crystal & symmetry & system & theory & remark & result & measured \\
\hline
wolframite-type nickel molybdate & - & - & B3LYP & not the ground state & calculated largest eigenvalue gap in the neighborhood of the Fermi level 3.304 eV; calculated electronic gap between occupied and empty levels 3.304 eV; highest spin moment of any atom 1.721 μB & band gap 1.7 eV (polycrystal, 295 K, optical reflectance edge); NiMoO4 (C2/m): ordered moment 1.45 μB (for Ni, 1.5 K, neutron powder diffraction) \\
V$_{13}$Cr$_{3}$ & Amm2, no. 38 & neutral $\mathrm{H_{i}}$, 32-atom cell, Cr-rich & r²SCAN+rVV10 & - & formation enthalpy -0.5 eV & - \\